Simulation summary

monoclinic MnSb2S4 in C2/m, (001) in-plane biaxial strain of +1.5% by r2SCAN+rVV10 => volume 23.7 Å³/atom; vs observed: unstrained MnSb2S4 (Pnma): volume = 22.45 Å³/atom (diffraction)
TiW in Pm-3m by PW91 => volume 16.1 Å³/atom
TiW3 in Cmmm by EAM (force field) => volume 16.3 Å³/atom
Cd4CuGaO6 in P2/m by PBEsol => volume 12.1 Å³/atom
ilmenite-type calcium tin oxide, -0.5% uniaxial strain parallel to [0001] by rev-vdW-DF2 => volume 13.7 Å³/atom; vs observed: unstrained CaSnO3 (R-3): volume = 13.29 Å³/atom (diffraction)
HfWN2 in P-6m2, (0001) in-plane biaxial strain of -2.4% by PBE => volume 10.6 Å³/atom
TaZr3Si3Ge in Pm by PET-MAD-S 1.6 (machine-learned potential) => volume 17.2 Å³/atom
Ag5SnPbO6 in P312, -2.25% uniaxial strain along [11-20] by r²SCAN => volume 14.6 Å³/atom
Sc2AlGa3N6 in Cm, at 6 GPa by PET-OMAD-S (machine-learned potential) => volume 9.6 Å³/atom
Ta2O5 (tantalum(V) oxide) in C2/m, (001) in-plane biaxial strain of -1% by optB88-vdW => volume 13.2 Å³/atom; vs observed: unstrained Ta2O5 (Pmmm): volume = 12.73 Å³/atom (diffraction)
Hf3ZrN2 in Amm2, +1.2% uniaxial strain along [001] by PET-MAD-S 1.6 (machine-learned potential) => volume 15.6 Å³/atom
NiSbTe4 in P2/m, -1.6% uniaxial strain along [100] by PBE+D3(BJ) => volume 25.8 Å³/atom